Task: estimate the PBEsol0 result for In incorporated on the B sublattice in cubic BAs (space group F-43m, #216) (sublattice concentration 1/27).
Answer: calculated width of the largest electronic gap close to E_F 2.270 eV and calculated E_LUMO − E_HOMO 2.270 eV
As measured, undoped BAs (zincblende, F-43m) has a band gap of 1.82 eV.

Q: What does HSE06 give for a neutral vacancy on the O sublattice (3-fold site) in BaFeS2O8 (space group P-3, #147) (supercell of 36 atoms) (remark: doubtful)?
A: The calculated width of the largest electronic gap close to E_F is 3.883 eV.

Q: What does vdW-DF3-opt1 give for h-GaTe?
A: The calculated width of the largest electronic gap close to E_F is 0.201 eV and the calculated E_LUMO − E_HOMO is 0.201 eV.
Experimentally, GaTe (P63/mmc) has a smallest direct gap of 1.45 eV (film, optical transmission).

Q: What does DD-RSH-CAM give for Se substituting for Ge in CaGeO3 perovskite (space group Pnma) (1 in 8)?
A: The calculated width of the largest electronic gap close to E_F is 4.668 eV and the calculated E_LUMO − E_HOMO is 4.668 eV.

Task: estimate the MS0 result for HfPt2S2Se4 (space group P3m1, #156).
Answer: calculated width of the largest electronic gap close to E_F 0.418 eV and calculated E_LUMO − E_HOMO 0.418 eV

Task: estimate the PBEsol+SOC result for cubic Hf3N4 (space group I-43d).
Answer: calculated width of the largest electronic gap close to E_F 0.889 eV and calculated E_LUMO − E_HOMO 0.889 eV
In the lab, it shows a band gap of 1.8 eV (cubic Th3P4 type, nearly direct; spectroscopy combined with theory, soft X-ray spectroscopy).

Task: estimate the B3LYP result for Al incorporated on the In sublattice in 2H-InAs (sublattice concentration 1/18).
Answer: calculated width of the largest electronic gap close to E_F 0.858 eV and calculated E_LUMO − E_HOMO 0.858 eV
As measured, InAs (wurtzite, P63mc) has a band gap of 0.48 eV (nanostructure, 10 K, polarized photocurrent spectroscopy).

Task: estimate the GW (G0W0 from r2SCAN) result for MnAuO3 (space group P-1, #2) (remark: not the ground state).
Answer: calculated width of the largest electronic gap close to E_F 1.534 eV and calculated E_LUMO − E_HOMO 1.534 eV